Computed values

With HSE12s, we obtain for ordered BeS0.5Se0.5 [P-4m2] a theoretical E_g (direct) of 3.621 eV.

Calculations on KAlSiO4 [I-4] (+1.2% biaxial strain in the (110) plane) with DFT (LDA) yield a theoretical E_g (direct) of 4.458 eV.

Calculations on Ag2AlF5 [Immm] with CAM-B3LYP yield a theoretical E_g (direct) of 6.863 eV.

With HSE06+D3, we obtain for TiAs2S6 [R3] (-1.5% biaxial strain in the (0001) plane) a theoretical E_g (direct) of 2.252 eV, a strain energy E_s of 3.517 meV atom⁻¹ and a ⟨σ_∥⟩ (tension positive) of -1.326 GPa.

With rVV10, we obtain for fluorine (F) [C2/m] a theoretical E_g (direct) of 2.001 eV.

Calculations on MgLa2SiO6 [I4/m] with DD-r²SCANH+SOC yield a theoretical E_g (direct) of 5.940 eV.

With WC, we obtain for LuHfNbO6 [P-31c] a theoretical E_g (direct) of 3.580 eV.

Experiment gives unstrained V2O5 (Pmmn) a smallest direct gap of 2.3 eV (powder, diffuse reflectance). With GW (G0W0 from r²SCAN), we obtain for alpha-vanadium pentoxide (uniaxially strained by +4.5% along [010]) a theoretical E_g (direct) of 3.775 eV.

With MS-PBEl, we obtain for MgCd2HgS4 [Pm] (uniaxially strained by +2.4% along [001]) a theoretical E_g (direct) of 1.358 eV.

With evGW@r²SCAN, we obtain for In5P3AsSb [Cm] a theoretical E_g (direct) of 0.667 eV.

Calculations on Sn2Ge2SSe3 [Pm] with r²SCANh+SOC yield a theoretical E_g (direct) of 1.582 eV.

In the lab, CuInS2 (I-42d) at ambient pressure shows a band gap of 1.5 eV (optical absorption and thermoreflectance). Calculations on chalcopyrite CuInS2 [I-42d] (at 4.5 GPa) with PBEsol0 yield a theoretical E_g (direct) of 1.922 eV.

With DFT-HSE06, we obtain for ordered In0.8Al0.2N [R3m] a theoretical E_g (direct) of 0.973 eV.

With PBE0, we obtain for Ga2Al2In3P7 [Imm2] a theoretical E_g (direct) of 2.989 eV.

With DD-r²SCANH, we obtain for PSeBr [R3m] a theoretical E_g (direct) of 1.362 eV.

Calculations on hafnium silicate (HfSiO4) [I4_1/amd] (at a pressure of 10 GPa) with DFT-PBEsol yield a theoretical E_g (direct) of 6.003 eV.